DFT results

Task: estimate the DFT (PBEsol) result for CdMnTe₂ [Pmmm].
Answer: V/N 25.2 Å3/atom

Task: estimate the PW91 result for ordered Sn₀.₅Ge₀.₅ [P6₃mc] (+2.4% uniaxial strain along [0001]).
Answer: V/N 30.2 Å3/atom

Task: estimate the MACE-MPA-0 (machine-learned potential) result for HfNbGe2O8 [I-4].
Answer: V/N 10.4 Å3/atom

Task: estimate the DFT (PBE) result for Li₈O₆W [R3̄].
Answer: V/N 8.7 Å3/atom

Task: estimate the DFT (PBEsol) result for CuPt-ordered InGaAs2 [R3m] (+1.6% biaxial strain in the (0001) plane).
Answer: V/N 26.1 Å3/atom

Q: What does DFT (PBE) give for AlGa₂N₃ [P3m1] (+2.4% biaxial strain in the (10-10) plane)?
A: The V/N is 11.8 Å3/atom.

Q: What does PET-MAD-S 1.6 (machine-learned potential) give for Co3O4 [Fd-3m] (+0.75% uniaxial strain along [001])?
A: The V/N is 9.0 Å3/atom.
In experiments on unstrained Co3O4 (Fd-3m), the volume is 9.37 Å³/atom (diffraction).

Task: estimate the DFT (PBE) result for ordered Si₀.₅Sn₀.₅ [Pm3̄m].
Answer: V/N 21.5 Å3/atom

Q: What does DFT (PBEsol) give for ordered Ba₀.₅Sr₀.₅NbO₃ [Fm3̄m]?
A: The V/N is 13.3 Å3/atom.

Q: What does DFT (PBE) give for Al₂RhRu₃Ti₂ [P4/mmm] (-2% biaxial strain in the (001) plane)?
A: The V/N is 13.8 Å3/atom.

Q: What does DFT (PBE) give for Hf₂N₅NbZr₂ [R3m]?
A: The V/N is 11.7 Å3/atom.

Task: estimate the MACE-MPA-0 (machine-learned potential) result for C₃Hf₂Si₃Sn₂ [R3m].
Answer: V/N 16.4 Å3/atom

Q: What does r2SCAN meta-GGA give for NaCl-type thallium bromide?
A: The V/N is 37.3 Å3/atom.
Experimentally, TlBr (Pm-3m) has a volume of 31.52 Å³/atom (diffraction).

Q: What does r2SCAN+D3(BJ) give for CuO₄Sn₃ [P4mm] (-0.8% biaxial strain in the (001) plane)?
A: The V/N is 16.2 Å3/atom.

Q: What does r2SCAN meta-GGA give for NaFeSn2O6 [C2/c] (+1.6% biaxial strain in the (001) plane) (remark: not the ground state)?
A: The V/N is 14.0 Å3/atom.

Task: estimate the DFT (PBEsol) result for tetra-auricupride (AuCu).
Answer: V/N 14.2 Å3/atom
Experiment gives it a volume of 14.39 Å³/atom (diffraction).